Calculated properties

crystal; symmetry; case; method; V/N [A^3/atom]; measured
Sn2Ge5Si; Pm; under uniaxial strain of +3% in the [100] direction; GGA-PBEsol; 25.6; -
SrMg; Pm-3m; P = 4 GPa; r²SCAN+D4; 31.6; -
Bi2Sr2CaCu2O8; I4/mmm; -; PBE+D3(BJ); 14.3; -
Li2IrReO6; R-3; -; PET-OMat-S (machine-learned potential); 10.2; -
Ti2Mo2C3; R3m; +2% (0001) biaxial strain; PET-OMat-S (machine-learned potential); 11.7; -
V2Sn2S7Se; Cm; non-spin-polarized; vdW-DF-cx; 21.8; -
MnO; R-3m; -; GGA-PBEsol; 10.4; MnO (Fm-3m): volume 10.97 Å³/atom (diffraction)
GeSiN2O; P21; -1.2% (001) biaxial strain; PET-OMat-S (machine-learned potential); 12.9; -
Sn2S3Se; P21/m; -2.25% (001) biaxial strain; PBE+D3(BJ); 22.7; -
AuAg2PdIn; R3m; -3.6% (0001) biaxial strain; MACE-MPA-0 (machine-learned potential); 17.9; -
MgZn3O4; P3m1; -; AM05; 11.9; -
YH2F; P4/mmm; P = 3 GPa; vdW-DF-C09; 18.2; -
HgZn3S3Te; Cm; under uniaxial strain of -0.75% in the [001] direction; GGA-PBEsol; 22.5; -
IrPdNi2Si4; Pm; -1% (010) biaxial strain; GGA-PBEsol; 13.1; -
Na2SiO3; Cmc21; -; r²SCAN; 12.7; volume 12.58 Å³/atom (diffraction)
InGaN2; Pmc21; -; GFN1-xTB (tight binding); 14.9; -
BiSbS3; R3m; -; PET-OMAD-S+D3(BJ) (machine-learned potential); 23.2; -
δ-tungsten mononitride; P-6m2; -; r²SCAN; 10.2; volume 10.23 Å³/atom (diffraction)
ZrSeS; P-3m1; -; r²SCAN+D3(BJ); 24.0; -
CuAlSiO4; I212121; P = 3 GPa; rigid-ion Morse (force field); 9.6; -
Ta2W3Mo; Cmm2; -; optB88-vdW; 16.7; -
Al4PAs3; Pmm2; -; RPBE; 23.3; -
Sn2GeSi; R3m; under uniaxial strain of -1% in the [0001] direction; PET-OMAD-S (machine-learned potential); 27.5; -
Sc2GaAl3N6; Cm; -; GGA-PBEsol; 11.8; -